{"compound": "calcite-type FeBO3", "system": "no spin", "expt.": "FeBO3 (R-3c): volume 8.95 Å³/atom (diffraction)", "method": "LDA", "volume per atom [Å3/atom]": 8}